Simulation summary

Formula & Symmetry & Case & Method & Remark & Result & observed \\
\hline
AuNiAl2 & P3m1 & - & PET-OMat-S (machine-learned potential) & without LO-TO splitting & highest zone-center phonon 367 cm-1 & - \\
Sc4N2Te3 & Pnma & +1.5% uniaxial strain along [100] & DFT-PBEsol & - & volume 22 Å³/atom & - \\
rhombohedral NS$_3$Sn & R-3, no. 148 & - & DFT (LDA) & - & density of states within about 0.2 eV of the Fermi level 0.252 states/eV per atom & - \\
tetragonal Pb$_2$SnTe$_4$Zn & P4/mmm, no. 123 & - & LAK & - & density of states within about 0.2 eV of the Fermi level 0.127 states/eV per atom & - \\
tetragonal Nb$_5$TaW$_4$ & P4/mmm, no. 123 & - & optB88-vdW & - & density of states within about 0.2 eV of the Fermi level 0.798 states/eV per atom & - \\
trigonal C$_3$CaHf$_9$Mg$_2$ & P-3m1, no. 164 & - & DFT-r2SCAN & - & density 10.07 g/cm³; mean distance to the nearest neighbour 2.465 Å; lattice constant a 6.461 Å; lattice constant c 7.897 Å; mean distance from the C site to its 6 nearest neighbours 2.283 Å & - \\
rhombohedral Cl$_2$HfSe & R3m, no. 160 & - & MACE-MPA-0 (machine-learned potential) & without LO-TO splitting & highest zone-center phonon 320 cm-1 & - \\
trigonal Hg$_3$S$_7$SeZn$_5$ & P3m1, no. 156 & - & AM05 & - & hole mass (harmonic mean over directions) 0.343 m_e & - \\
beta-Li$_3$O$_4$Ta & - & - & DFT-r2SCAN & doubtful: the cell isn't fully relaxed & calculated smallest direct gap 5.150 eV & smallest direct gap 4.85 eV (diffuse reflectance) \\
rhombohedral Mo$_5$N$_7$VZr & R3m, no. 160 & - & DFT-PBEsol & - & density of states within about 0.4 eV of the Fermi level 0.622 states/eV per atom; spin polarisation near the Fermi level 1.43 %; largest spin moment on one atom 0.235 μB & - \\
MoPd4Ag & Pmmm & - & MACE-MPA-0 (machine-learned potential) & - & volume 16 Å³/atom & - \\
tetragonal AuCuGe$_2$La & I-4m2, no. 119 & - & DFT-PBEsol & - & elastic constant C33 172.8 GPa; elastic constant C44 35.64 GPa; Poisson's ratio (Hill average) 0.325; longitudinal speed of sound in a polycrystal 4.130 km/s; transverse speed of sound in a polycrystal 2.102 km/s; elastic Debye temperature 262.8 K & - \\
orthorhombic C$_2$H$_6$Cl$_5$SeTa & Cmc2$_1$, no. 36 & - & HSE06+D3 & - & longest distance from Cl to its first shell of neighbours 2.330 Å & - \\
trigonal AlGa$_3$Se$_3$Te & P3m1, no. 156 & at 3 GPa & r²SCAN+D3(BJ) & - & volume 24 Å³/atom & - \\
tetragonal Al$_2$PSb & I-42d, no. 122 & -2.4% uniaxial strain along [100] & PET-OMat-S (machine-learned potential) & - & energy relative to the unstrained cell 2.923 meV/atom; uniaxial stress, positive in tension -1.529 GPa & - \\
orthorhombic CuO$_3$Sn$_2$ & Pmmn, no. 59 & - & r²SCAN+D3(BJ) & - & formation energy -1.1 eV/atom & - \\
monoclinic Te$_8$W$_5$ & C2/m, no. 12 & - & DFT-r2SCAN & - & density of states within about 0.4 eV of the Fermi level 0.520 states/eV per atom & - \\
Cs2NaScCl6 double perovskite & Fm-3m & -1% biaxial strain in the (001) plane & DFT-HSE06 & doubtful & electron effective mass 2.50 m_e & - \\
As3N5 & C2/c & at 10 GPa & PET-OMAD-S+D3(BJ) (machine-learned potential) & - & volume 12 Å³/atom & - \\
Ge$_2$SeTe & - & freestanding sheet, +3% uniaxial strain along a shortest lattice vector & MS0 & - & electron effective mass 0.11 m_e & - \\
MnC18N5H16O4 & P-1, #2 & +4.5% strain along [001], no Poisson relaxation & rVV10 & without LO-TO splitting & highest zone-center phonon 3114 cm-1 & - \\
tetragonal Nb$_3$Ta$_4$ & I4/mmm, no. 139 & - & PET-OMat-S (machine-learned potential) & - & formation energy 0.0 eV/atom & - \\
orthorhombic Ir$_2$Ta & Cmmm, no. 65 & -4.5% uniaxial strain along [100] & DFT-PBEsol & - & calculated band gap 0.0 eV & - \\
MnBr3 & R-3 & spins alternating (0001) planes & vdW-DF-cx & - & calculated band gap 0.0 eV & - \\